ZrP2 [Pnma], -1% uniaxial strain along [010]; PBEsol; unit cell dimension a: 6.435 Å; b: 3.446 Å; c: 8.748 Å; density: 5.245 g/cc; average nearest-neighbor distance: 2.577 Å; shortest P–X distance (X in the first shell): 2.357 Å [experiment: ZrP2 (Pnma): a = 6.505, b = 3.517, c = 8.757 Å (diffraction, on the paper's own axes); unstrained ZrP2 (Pnma): density = 5.098 g/cm³ (X-ray)]
SrVCr2O7 [Pmmn, #59]; PBE+U; net magnetization: 0.46 μB/atom
WMoO6, sheet, +1.5% biaxial strain in its plane; PET-OMat-S (machine-learned potential); E(ε) − E(0): 5.806 meV atom⁻¹; avg. in-plane σ2D (tension > 0): 3.308 N/m
Mg2B [P42/mnm, #136]; PBE; DOS within ~0.2 eV of EF: 0.359 states/eV per atom
BiSbI6, two-dimensional (2D) nanosheet, +0.8% in-plane biaxial strain; PBEsol; computed energy gap: 2.28 eV
In2Ga3AlAs6 [Cm, #8]; PBEsol; E_form: -0.27 eV atom⁻¹
chalcopyrite CuAlTe2; SevenNet-l3i5 (machine-learned potential); E_form: -0.36 eV atom⁻¹
CsCl-type TaW; PBEsol; bulk modulus K: 262 GPa
WSeTe [P3m1, #156], under an applied pressure of 2 GPa; PBE+rVV10L; N(EF): 0.297 states/eV per atom; mean Fermi velocity ⟨vF⟩: 3.215 10⁵ m/s
SiO2 [I41/amd, #141], under an applied pressure of 9 GPa; rigid-ion Morse (force field); mean atomic volume: 8.7 Å3/atom [experiment: SiO2 (P3221) at ambient pressure: volume = 12.57 Å³/atom (diffraction)]
GaN, (0001) plane strained biaxially by +2%; PBE (remark: without LO-TO splitting); ω_max(Γ): 642 cm⁻¹ [experiment: unstrained GaN (P63mc): highest zone-centre phonon = 692 cm⁻¹ (300 K, inelastic x-ray scattering)]
Ge2Sb2Te5 [Cm]; SevenNet-0 (machine-learned potential); mean atomic volume: 32.6 Å3/atom